First-principles data

## InRuO4 (P2/c)
DFT (r2SCAN) results
volume: 11.6 Å³/atom

## MgRhCu4 (F-43m)
DFT (r2SCAN) results
volume: 12.9 Å³/atom

## SrFe4P12 (Im-3)
DFT (r2SCAN) results
volume: 14.1 Å³/atom

## ZrIn2Al (I4/mmm)
DFT (r2SCAN) results
volume: 20.6 Å³/atom

## K3NiH5 (P4/mbm)
DFT (r2SCAN) results
volume: 16.4 Å³/atom

## ScZrAg4 (P4/mmm)
DFT (r2SCAN) results
volume: 18.7 Å³/atom

## (BIBr2)(BI3) (Pm)
r2SCAN+rVV10 results
volume: 36.0 Å³/atom

## WMoRhIr (Pmmm)
DFT (r2SCAN) results
volume: 14.7 Å³/atom

## Sr2Ca2Pd15 (R-3m)
DFT (r2SCAN) results
volume: 18.1 Å³/atom

## Er5Si4 (P21/c)
DFT (r2SCAN) results
volume: 22.4 Å³/atom
measured: volume 22.14 Å³/atom (diffraction)

## BaZnGa6 (P4/mmm)
DFT (r2SCAN) results
volume: 20.6 Å³/atom

## Tl3WO3F3 (R3)
DFT (r2SCAN) results
volume: 18.5 Å³/atom

## Mg4Ru5P2 (Pbam)
DFT (r2SCAN) results
volume: 14.9 Å³/atom

## Pd6Au5Ga (Immm)
DFT (r2SCAN) results
volume: 16.0 Å³/atom

## Na2CuCdF6 (P21/c)
r2SCAN+U results
volume: 12.7 Å³/atom

## TaWFe4 (F-43m)
DFT (r2SCAN) results
volume: 13.1 Å³/atom